cristobalite-type AlPO4 in I-4, +0.75% uniaxial strain along [100]
functional: GGA-PBEsol
computed direct gap E_g,dir: 5.718 eV

MnFe2Pt in I4/mmm
functional: HSE
remark: not the ground state
computed band gap: 0.0 eV

Cd2HgZnSe3S in Pmm2, +1.2% biaxial strain in the (001) plane
functional: M06-SX
computed direct gap E_g,dir: 1.302 eV

K3InNb2O8 in P-3m1
functional: SCAN+rVV10
hole effective mass (harmonic mean over directions): 2.431 m0

CsScS2 in P63/mmc, ε_[1-100] = -3%, uniaxial
functional: GGA-PBEsol
minimum optical phonon frequency ω_min at the Γ point (imaginary modes negative): 49.92 cm^-1

10H-ZnS, under biaxial strain of +1.5% in the (11-20) plane
functional: r²SCAN
strain energy E_s: 3.858 meV per atom
mean in-plane stress σ_∥ (positive = tensile): 2.104 GPa

TaV3Ga4 in Cm
functional: r²SCAN
E_form: -0.2 eV per atom

DyGeTe3 in P-31m
functional: HSE06+D3(BJ)
remark: doubtful
mean density of states in a window of roughly ±0.2 eV centred on E_F: 0.565 states/eV per atom

MgCd3ZnTe5 in R3m
functional: HSE
computed band gap: 1.8 eV

Ga4N2AsSb in Pmm2
functional: HSE
E_form: 0.0 eV per atom

K2NiF4-type Ca2SiO4, ε_biax = +2% in the (100) plane, all other strains zero
functional: PBE0
computed band gap: 6.9 eV

In2Ga2P3As in R3m
functional: HSE
volume per atom: 24 Å³ per atom

211 MAX phase V2AlC
functional: r²SCAN
phonon-induced electrical resistivity parallel to the basal plane at 300 K: 13.96 micro-ohm cm
phonon-induced electrical resistivity in the c direction at 300 K: 62.49 micro-ohm cm
total EPC strength λ: 0.372
electronic mean free path ℓ at 300 K: 6.873 nm
measured: resistivity 25 μΩ cm (211 MAX phase, 300 K), resistivity 25 μΩ cm (300 K)

PdPt5Ge3 in Amm2
functional: AM05
computed band gap: 0.0 eV

V2NiCu in P4/mmm
functional: SG4
mean density of states in a window of roughly ±0.2 eV centred on E_F: 0.991 states/eV per atom
mean Fermi velocity ⟨v_F⟩: 3.330 10⁵ m/s

MgCdZn4S6 in P3m1
functional: GGA-PBEsol
compression modulus: 70 GPa

pyrite-type PdN2
functional: GGA-PBEsol
volume per atom: 10 Å³ per atom

TiPt4Al in Cmmm
functional: HSE
minimum optical phonon frequency ω_min at the Γ point (imaginary modes negative): 63.87 cm^-1

Ga3SnCN3 in Pm
functional: mBEEF
average electron effective mass: 0.14 m0

MgLaPt2Al2 in P-3m1
functional: r²SCAN
volume per atom: 20 Å³ per atom

Sb2O2Te in I4/mmm
functional: r²SCAN
E_form: -0.8 eV per atom

BiSbTe3 in P2/m
functional: GGA-PBEsol
computed band gap: 0.2 eV

AlB4As5 in R3m
functional: TM
mean density of states in a window of roughly ±0.2 eV centred on E_F: 0.099 states/eV per atom

W3Rh5 in Amm2
functional: GGA-PBEsol
remark: without LO-TO splitting
highest phonon wavenumber at q = 0 (without LO–TO splitting): 249 cm^-1